{"compound": "Ba3Pd7C2", "space_group": "R-3m, #166", "method": "r²SCAN", "net magnetic moment [μB per atom]": 0.00}
{"compound": "TiNbB3", "space_group": "Cmcm, #63", "method": "r²SCAN", "bulk modulus [GPa]": 267}
{"compound": "ScNi2Ge3", "space_group": "I4/mmm, #139", "method": "r²SCAN", "volume [Å³ per atom]": 15.5}
{"compound": "6R-calcium digermanide", "method": "r²SCAN", "density [g/cm³]": 4.38, "energy above competing phases [meV/atom]": -44, "cohesive energy [eV/atom]": 3.84, "states at Fermi level [per eV per atom]": 0.11}
{"compound": "Zn4BeS5", "space_group": "I-4, #82", "method": "G₀W₀@r²SCAN", "calculated excess of the least direct gap over the band gap by G0W0, before the exciton [eV]": 0.00}
{"compound": "Hf2TcZn", "space_group": "Fm-3m", "system": "(331) surface", "method": "r²SCAN", "work function [eV]": 3.99}
{"compound": "Mg3FeO4", "space_group": "Pm-3m, #221", "method": "r²SCAN+U", "bulk modulus [GPa]": 170, "experiment": "Mg0.75Fe0.25O (alloy, Fm-3m): bulk modulus 160 GPa (300 K, spin-crossover EOS refit)"}
{"compound": "AgZn2GaS4", "space_group": "I-4, #82", "method": "r²SCAN+rVV10", "bulk modulus [GPa]": 78}